Computed values

Within HSE03, hexagonal InGaS₂ in P6̄m2, No. 187 (on the lattice of InGaSe2) is found to have a calculated direct band gap of 1.210 eV.
Within PBE, rhombohedral LaSb₂FeO₆ in R3, No. 146 is found to have a calculated band gap of 1.10 eV.
trigonal InAlN₂ in P3m1, No. 156 (-4.5% uniaxial strain along [0001], other dimensions held) was studied in PET-OMat-S (machine-learned potential), where its E_strained − E_unstrained equals 27.47 meV atom⁻¹ and its uniaxial tensile stress (negative in compression) equals -14.83 GPa.
Within HSE06@PBE, beta-InSe in P6₃/mmc, No. 194 (-0.8% biaxial strain in the (0001) plane) is found to have a calculated band gap of 1.13 eV. As measured, InSe (P63/mmc) has a band gap of 1.34 eV (as the energy of the lowest free exciton, at 17 K, by optical absorption, on a single crystal).
Within PBEsol, trigonal Ti₂W₃CN₄ in P3m1, No. 156 (-1% biaxial strain in the (0001) plane) is found to have an εzz (z normal to the (0001) plane) of 0.402 %.
NaAsF6 in Fm-3m (on the lattice of NaSbF6) was studied in GLLB-SC, where its calculated band gap equals 8.80 eV.
orthorhombic SnSO₅ in Pnma, No. 62 was studied in PBE (remark: doubtful), where its harmonic mean of the directional hole effective masses equals 1.286 m_e.
Within rVV10, TaW3Se4Te4 in P3m1 is found to have a formation energy from the elements of -0.25 eV per atom.